{"compound": "cubic HgSn2", "space_group": "#225", "method": "LDA", "cell volume per atom [Å^3/atom]": 27.4}
{"compound": "rutile NbO2", "space_group": "#136", "method": "SevenNet-0 (machine-learned potential)", "cell volume per atom [Å^3/atom]": 12.2, "experimental value": "NbO2 (I41/a): volume 11.71 Å³/atom (diffraction)"}
{"compound": "rhombohedral Li3VF6", "space_group": "#148", "method": "PET-OMat-S (machine-learned potential)", "cell volume per atom [Å^3/atom]": 11.1, "experimental value": "Li3VF6 (C2/c): volume 10.46 Å³/atom (diffraction)"}
{"compound": "A15 Mo3Ge", "space_group": "#223", "method": "PET-OMAD-S (machine-learned potential)", "cell volume per atom [Å^3/atom]": 14.8}